First-principles data

SrIn2P2 (P63/mmc), neutral P vacancy (V_P), cell size N_atoms = 30
functional: DFT (PBE)
mean outward shift of the defect site's first shell of neighbours: -0.271 Å
largest shift of a host atom: 0.273 Å

CoPtGeSi (P21), (100) slab, d_slab = 4.8 Å
functional: DFT (PBE)
mean distance to the nearest neighbour: 2.385 Å
distance between the film's outermost nuclei: 3.166 Å
shortest distance between two atoms: 2.359 Å

InGaPSb (R3m), neutral In interstitial, 28-atom cell
functional: DFT (PBEsol)
density of states within about 0.4 eV of the Fermi level: 0.168 states/eV per atom

beta-InSe (P63/mmc), P substituting for Se, 1 in 16
functional: PBE0
remark: doubtful
net spin moment of the cell: 0.500 μB
largest spin moment on one atom: 0.119 μB

InAl2AsSb2 (Cm)
functional: DFT (PBE)
remark: without LO-TO splitting
top optical phonon: 326 cm-1

SrB6 (strontium hexaboride) (Pm-3m), (110) slab, d_slab = 14.8 Å
functional: DFT (r2SCAN)
work function: 4.9 eV
measured: SrB6 (Pm-3m): work function = 2.7 eV (effective Richardson value, thermionic emission)

CsCl-type ruthenium monosilicide (Pm-3m), Ga at the Si position (Ga_Si), site fraction 1/16
functional: DFT (PBEsol)
density of states within about 0.4 eV of the Fermi level: 0.153 states/eV per atom

Pb3CdTe4 (R-3m)
functional: MACE-MPA-0 (machine-learned potential)
remark: without LO-TO splitting
top optical phonon: 129 cm-1

PbSi3CGe3 (Cm), (010) slab, d_slab = 3.8 Å
functional: DFT (PBEsol)
mean distance to the nearest neighbour: 2.194 Å
distance between the film's outermost nuclei: 2.845 Å
shortest distance between two atoms: 1.830 Å

Ga6N5As (P3m1)
functional: PET-MAD-S 1.6 (machine-learned potential)
elastic constant C44: 70.27 GPa
Poisson's ratio (Hill average): 0.290

InAl2N3 (Cm), neutral In vacancy (V_In) (site 1 of 2), vs. pure elements, 36 atoms/cell
functional: revTPSS
remark: doubtful: it includes the strain energy of another functional's geometry
defect formation energy: 5.5 eV

Sn3S2Se4 (Cm), sheet, 1 layer
functional: r2SCAN+D3(BJ)
remark: doubtful
ionization energy: 6.3 eV

tetragonal perovskite SRO (I4/mcm)
functional: DFT-LDA
density of states within about 0.4 eV of the Fermi level: 0.674 states/eV per atom
spin polarisation near the Fermi level: -9.37 %
largest spin moment on one atom: 0.711 μB
measured: SrRuO3 (Pnma): ordered moment = 1.4 μB (for Ru, at a low temperature, by neutron diffraction, on a powder)

GeSi5 (P3m1), Sb at the Ge position (Sb_Ge) (site 2 of 2), site fraction 1/6
functional: DFT (PBE)
lattice constant a: 3.902 Å
lattice constant c: 19.29 Å
mean distance from the doped site to its 4 nearest neighbours: 2.591 Å
change in volume per atom: 1.470 %

Hg3Mg3Se4S2 (Cm)
functional: HSE06@PBE
calculated band gap: 1.3 eV

CdSnSb2, (11-20) thin film, ≈7-Å-thick layer, indices in the ordered crystal's lattice basis
functional: DFT (PBE)
lattice constant a: 8.057 Å
lattice constant b: 8.146 Å
mean distance to the nearest neighbour: 2.828 Å
height between the outermost atoms: 5.422 Å

CdI2-type MgI2 (P-3m1), sheet, 3 layers
functional: HSE06@PBE
ionization energy: 7.0 eV

FeCo (Pm-3m)
functional: DFT (PBEsol)
lattice constant a: 2.797 Å
density: 8.707 g/cm³
mean distance to the nearest neighbour: 2.423 Å
mean distance from Co to its 8 nearest neighbours: 2.423 Å
measured: a = 2.857 Å (CsCl type), density = 8.23 g/cm³ (wairauite, calculated from X-ray cell)

Ni3O4 (Fd-3m)
functional: DFT (PBEsol)
lattice constant a: 8.017 Å

BaSrPb2S4O16 (Pm)
functional: DFT (PBE)
mean distance from Ba to its 10 nearest neighbours: 2.882 Å
mean distance from Sr to its 10 nearest neighbours: 2.795 Å

InAlNSb (P3m1), (11-20) slab, d_slab = 3.9 Å
functional: DFT-LDA
remark: doubtful: it includes the strain energy of another functional's geometry
surface energy: 0.3 J/m2

ZnCd4S4Se (Cm)
functional: DFT (PBEsol)
calculated band gap: 0.9 eV

WNi (P4/mmm), (110) slab, d_slab = 5.6 Å
functional: DFT (PBEsol)
surface energy: 3.2 J/m2

ordered AlP0.2As0.8 (R3m)
functional: DFT (PBE)
energy of formation: -0.5 eV/atom

TiS2 (titanium disulfide) (P-3m1), 2D form, 1 ML
functional: DFT-LDA
remark: doubtful
density of states within about 0.2 eV of the Fermi level: 0.181 states/eV per atom

Hf2ZrCN2 (P3m1), neutral Hf vacancy (next to 3 C and 3 N), 24-atom cell, from the pure elements
functional: BLYP
remark: doubtful: it includes the strain energy of another functional's geometry
defect formation energy: 3.5 eV

GeGa2Te4, neutral Ga vacancy (V_Ga) (site 1 of 2) in a sheet, cell size N_atoms = 28
functional: DFT (PBE)
density of states within about 0.4 eV of the Fermi level: 0.407 states/eV per atom

SrCaCd4Sb4 (C2/m), (010) slab, d_slab = 7.0 Å
functional: AM05
remark: doubtful: it includes the strain energy of another functional's geometry
surface energy: 0.6 J/m2

ordered Ge0.4Si0.6 (R-3m), neutral Ge vacancy (V_Ge) (site 2 of 2), Si-rich limit, 30-atom supercell
functional: DFT (PBEsol)
defect formation energy: 3.0 eV

Hf3CN2 (P-3m1), (10-10) slab, d_slab = 5.6 Å
functional: PET-OMat-S (machine-learned potential)
surface energy: 2.5 J/m2

HfMoCN (P3m1), (11-20) slab, d_slab = 8.9 Å
functional: DFT (PBEsol)
work function: 4.1 eV

InGaAl2Sb4 (Cm), (010) slab, d_slab = 6.6 Å
functional: DFT (r2SCAN)
mean distance to the nearest neighbour: 2.680 Å
distance between the film's outermost nuclei: 5.119 Å
shortest distance between two atoms: 2.632 Å